Calculations on CuOHF (Pna21, orthorhombic) with PBE0 yield a calculated minimum vertical gap between the valence and conduction bands of 4.93 eV and a mass per unit volume of 4.68 g/cm3.

With r2SCANh, we obtain for AuScO2 (R-3m) a calculated minimum vertical gap between the valence and conduction bands of 2.90 eV, a mass per unit volume of 8.28 g/cm3 and an energy above the convex hull of competing phases of 10 meV/atom.

Calculations on B1 NbC (compare: mixture) with RPBE yield a GGA-RPBE atomic volume of 11.42 A^3/atom and an energy of formation E_f at the RPBE level of -0.504 eV per atom. As measured, it has a volume of 11.16 Å³/atom (diffraction) and a formation enthalpy of -140.45 kJ/mol (298 K).

With r2SCAN+rVV10, we obtain for Cu3SeS5 (P21/c, monoclinic) a mean atomic volume of 16 A^3/atom.

Calculations on SrEu(CO3)2 (R3m) with DFT (r2SCAN) yield a mean atomic volume of 13 A^3/atom.

With DFT (r2SCAN), we obtain for Cs3Cl3F4 (I4/mcm, tetragonal) a mean atomic volume of 27 A^3/atom.

With DFT (r2SCAN), we obtain for CeNi2Al3 (P6/mmm) a mean atomic volume of 16 A^3/atom.

With r2SCAN+rVV10, we obtain for FeOF (Pmn21) a net magnetization of 0.0 μ_B/atom.

With DFT-PBE, we obtain for Sn2PtMn5 (P4/mmm, tetragonal) a formation energy per atom of 0.0 eV per atom.

With hybrid DFT (HSE06), we obtain for ThTlF5 (Amm2, orthorhombic) a mean atomic volume of 18 A^3/atom.

Calculations on Re2Sc5O12 (C2/m, monoclinic) with DFT-PBE yield a formation energy per atom of -2.8 eV per atom.

With DFT (r2SCAN), we obtain for Al2MgLa2Ca (Amm2, orthorhombic) a mean atomic volume of 31 A^3/atom.

Calculations on Bi2VTe4 (R-3m) with r2SCAN+rVV10 yield a formation energy per atom of -0.3 eV per atom.

Calculations on La2CrN4 (P21/m) with r2SCAN+rVV10 yield a mass per unit volume of 6.03 g/cm3, an energy above the convex hull of competing phases of 73 meV/atom and a cohesive energy (E_coh) of 5.83 eV per atom.

Calculations on P2S8 (C2/c, monoclinic) with r2SCAN+D4 yield a mass per unit volume of 2.07 g/cm3 and an energy above the convex hull of competing phases of 98 meV/atom.

With DFT (r2SCAN), we obtain for IrScF6 (Fm-3m, cubic) a formation energy per atom of -2.9 eV per atom.